First-principles data

Au₂NiGa in P4/mmm by N12-SX => theoretical band gap 0.00 eV
Cu₂CdSiSSe₃ in Cm, +1.6% uniaxial strain along [100] by HSE06 => theoretical band gap 1.63 eV
ferroelectric lithium niobate in R3c, +3.6% shear strain between [0001] and [1-100] by HISS => theoretical band gap 5.76 eV; vs observed: unstrained LiNbO3 (R3c): optical gap 3.8 eV (optical absorption)
SnCaF4 in P4/mmm by HSE06 => theoretical band gap 4.54 eV
GaAl₃N₂P₂ in P3m1 by HISS+SOC => theoretical band gap 0.52 eV
Sc₂Cd in Cmcm by HSE06 => theoretical band gap 0.00 eV
LaCr₂Si₂C in P4/mmm, +0.5% uniaxial strain along [001] by HSE06 => theoretical band gap 0.00 eV
BaSr₃Zn₂ in P4mm by r2SCAN+SOC => theoretical band gap 0.00 eV
BaAg2As4 in Fddd, on the lattice of BaAg2P4 by r2SCAN => theoretical band gap 0.00 eV
Ta₃Sn₂PbSe₆ in P6̄2m by HSE06 => theoretical band gap 0.00 eV
Sb₄Se₄TeS in P2/m by HISS => theoretical band gap 0.56 eV
aluminum sulfide in C2/m, -2% biaxial strain in the (001) plane by HSE06+D3(BJ) => theoretical band gap 3.26 eV; vs observed: unstrained Al2S3 (wurtzite): band gap 4.1 eV (298 K)
SnPbGe₃Si₃ in Pm, +2% biaxial strain in the (001) plane, other dimensions held by HSE06 => theoretical band gap 0.00 eV
HfZrS2Te2 in Cm, +1% biaxial strain in the (100) plane by HSE06+D3(BJ) => theoretical band gap 0.23 eV
Mg₃ZnO₄ in R3̄m by LDA => theoretical band gap 3.24 eV
MgZr₃Pt₂AgAl₂ in Amm2 by PBEsol => theoretical band gap 0.00 eV
La₂CuBiS₅ in Ima2 by HSE06 => theoretical band gap 2.26 eV
beryllium in P6₃/mmc by HSE06 => theoretical band gap 0.00 eV; vs observed: band gap 0 eV (a metal, no gap)
kesterite copper zinc germanium sulfide, +1.5% biaxial strain in the (110) plane by HSE06 => theoretical band gap 1.93 eV; vs observed: unstrained Cu2ZnGeS4 (I-4): band gap 2.11 eV (10 K, optical transmission)
La3SbBiAs in C2/c by HSE06 => theoretical band gap 0.00 eV
BaNiO3 in P63mc, -1.5% uniaxial strain along [11-20] by HSE06 => theoretical band gap 3.17 eV
BaCaHf₂O₆ in Imm2, on the lattice of SrCaHf2O6 by HSE06 => theoretical band gap 5.76 eV
GaAl₄As₄Sb in Imm2, on the lattice of InAl4As4Sb by GW (G0W0@r2SCAN) => theoretical band gap 1.93 eV
CuCNS in P6₃mc by HSE06 (remark: doubtful: the result may owe much to the strain of another method's geometry) => theoretical band gap 3.09 eV; vs observed: band gap 3.6 eV
Ti₄Ga₂CN in P3̄m1 by HSE12s => theoretical band gap 0.00 eV
Mn3Sn in Pm-3m by HSE06 (remark: not the ground state) => theoretical band gap 0.00 eV; vs observed: Mn3Sn (P63/mmc): band gap 0 eV (a metal, no gap)
CdMg3S3Se in Pmm2 by r2SCAN0 => theoretical band gap 4.47 eV
wurtzite cadmium oxide in P6₃mc by PBE0 => theoretical band gap 1.76 eV; vs observed: CdO (Fm-3m): optical gap 2.5 eV
Pt₂Se₃Te in P3m1, -1% uniaxial strain along [1-100] by HSE06+D3(BJ) => theoretical band gap 0.00 eV
Ag₂ZnGeS₄ in I4̄2m by r2SCANh => theoretical band gap 1.70 eV; vs observed: band gap 2.5 eV (tetragonal)
MgTaRh2 in Fm-3m by r2SCAN => theoretical band gap 0.00 eV
beta-manganese monoboride, -2% biaxial strain in the (100) plane by HSE06 => theoretical band gap 0.00 eV; vs observed: unstrained MnB (Pnma): band gap 0 eV (a metal, no gap)